NaYbP2O7 (P21/c): calculated and measured properties

Volume. Calculations give 13.67 Å³/atom with r²SCAN. In the lab it is 13.67 Å³/atom (293 K, diffraction).